DFT results

Task: estimate the r2SCAN+D3 result for Cr2O3 (R-3c).
Answer: shear modulus of a randomly oriented polycrystal 119 GPa, effective isotropic Young modulus Y 305 GPa, isotropic transverse contraction ratio 0.286, second-order elastic constant C11 370 GPa, second-order elastic constant C12 155 GPa and second-order elastic constant C13 183 GPa
Experiment gives it a shear modulus of 123.2 GPa (eskolaite, single crystal, 298 K, isotropic average), a Young's modulus of 276 GPa (probably elevated), a Poisson's ratio of 0.266 (isotropic average of measured elastic constants), a C11 of 374 GPa (single crystal), a C12 of 148 GPa (eskolaite, 298 K) and a C13 of 175 GPa (single crystal).